First-principles data

Q: What does DFT-PBEsol give for Fe2Co3Pt7Cu2 [P4mm, No. 99]?
A: The formation energy is -0.1 eV per atom.

Task: estimate the SevenNet-0 (machine-learned potential) result for InAuSe [Cmme].
Answer: formation energy -0.1 eV per atom

Task: estimate the DFT (LDA) result for ordered PtGe0.5Si0.5 [Cm, No. 8].
Answer: formation energy -0.6 eV per atom

When Si3N4 (P63) is measured, the formation enthalpy is -1.226 eV/atom (powder, 298.15 K, fluorine combustion calorimetry).
Task: estimate the PBE+D3(BJ) result for willemite-II trisilicon tetranitride (remark: doubtful: it includes the strain energy of another functional's geometry).
Answer: formation energy -1.1 eV per atom

Task: estimate the MACE-MPA-0+D3(BJ) (machine-learned potential) result for Al7As4Sb3 [R3m, No. 160].
Answer: formation energy -0.2 eV per atom

Q: What does PBE+U give for laihunite (Fe3Si2O8)?
A: The formation energy is -2.4 eV per atom.

Q: What does DFT (r2SCAN) give for CuOsCa2O6 [Fm-3m, No. 225] (remark: doubtful)?
A: The formation energy is -1.8 eV per atom.

Task: estimate the PBE+U result for Sr4Mn2O7 [Cmce].
Answer: formation energy -2.8 eV per atom

Experiment gives ThTi2O6 (C2/m) a formation enthalpy of -3097 kJ/mol, or -3.566 eV/atom (298 K, oxide melt drop solution calorimetry).
Q: What does SevenNet-0 (machine-learned potential) give for thorium titanate [C2/c, No. 15]?
A: The formation energy is -3.4 eV per atom.

Q: What does DFT-PBE give for SrBaTi2O6 [P4/mmm, No. 123] (remark: doubtful: it includes the strain energy of another functional's geometry)?
A: The formation energy is -3.2 eV per atom.

Task: estimate the r²SCAN+SOC result for ThCu2Sn2 [P4/nmm, No. 129].
Answer: formation energy -0.4 eV per atom

Task: estimate the DFT-PBE result for lutetium orthotantalate [I-4m2, No. 119].
Answer: formation energy -3.3 eV per atom